compound	symmetry	system	theory	remark	result	measured
Ba2 O6 Ru1 Zr1	Cmmm, no. 65	lattice parameters set to Ba$_{2}$TiRuO$_{6}$ values	GGA-PBE	-	density of states within about 0.2 eV of the Fermi level 0.371 states/eV per atom; spin polarisation near the Fermi level 12.71 %	-
Lu1 Mg6 Sc1	P$\bar{6}$m2, no. 187	applied [11$\bar{2}$0]–[0001] shear of +3.6%	rVV10	-	density of states within about 0.2 eV of the Fermi level 0.867 states/eV per atom; energy relative to the unstrained cell 1.686 meV/atom; shear stress 0.665 GPa	-
M'-LuTaO$_{4}$	-	+1.5% uniaxial deformation along [010], cell otherwise fixed	r2SCAN meta-GGA	-	mean electron mass 2.06 m_e	-
In1 N2 Sc1	P4/mmm, no. 123	-	DFT-LDA	-	elastic constant C33 321.5 GPa; elastic constant C44 133.4 GPa	-
HfSc3N4	Pm-3m	+3% uniaxial strain along [001]	WC	-	density of states within about 0.2 eV of the Fermi level 0.150 states/eV per atom	-
Ca1 O6 Sr1 Ti2	P4/mmm, no. 123	pressurized to 8 GPa	HSE06 hybrid DFT	-	calculated smallest direct gap 3.788 eV	-
TaVO5	P21/m	at 3 GPa	GGA-PBEsol	-	volume 13 Å³/atom	TaVO5 (Pnma) at ambient pressure: volume = 16.19 Å³/atom (diffraction)
Ga2 N1 P1	P3m1, no. 156	lattice parameters set to Al$_{2}$NP values	GGA-PBEsol	-	lowest optical phonon at the zone centre (negative if imaginary) 84.37 cm⁻¹	-
La1 Lu1 O3	C2/m, no. 12	ε_[100] = +1%, uniaxial	r2SCAN meta-GGA	-	volume 15 Å³/atom	-
Ag1 La1 Sb2	P4/nmm, no. 129	(100) plane strained biaxially by +1.2%	DFT-LDA	doubtful	density of states within about 0.2 eV of the Fermi level 0.233 states/eV per atom	-
B2 NiAl	-	+1.5% (001) biaxial strain, out-of-plane dimension fixed	revPBE	-	calculated band gap 0.0 eV	unstrained NiAl (CsCl structure, Pm-3m): band gap = 0 eV (metallic, no gap)
Hg2 S3 Se1 Zn2	P3m1, no. 156	-	PET-OMat-S (machine-learned potential)	-	volume 24 Å³/atom	-
Be1 S2 Te1 Zn2	Imm2, no. 44	-	GGA-PBEsol	-	hole mass (harmonic mean over directions) 0.453 m_e	-
sodalite-type Cd$_{4}$Al$_{6}$O$_{12}$S	-	-	HSE06@PBE	-	calculated band gap 4.2 eV	-
La1 O6 Ti2 Y1	P4/mmm, no. 123	-	r2SCAN meta-GGA	-	density of states within about 0.2 eV of the Fermi level 0.416 states/eV per atom	-
As1 In4 P2 Sb1	Cm, no. 8	-	PET-MAD-S 1.6 (machine-learned potential)	-	shear modulus (Hill average) 25.12 GPa; Young's modulus (Hill average) 65.52 GPa; Poisson's ratio (Hill average) 0.304; Vickers hardness (empirical estimate) 3.793 GPa; longitudinal speed of sound in a polycrystal 4.132 km/s; transverse speed of sound in a polycrystal 2.193 km/s	-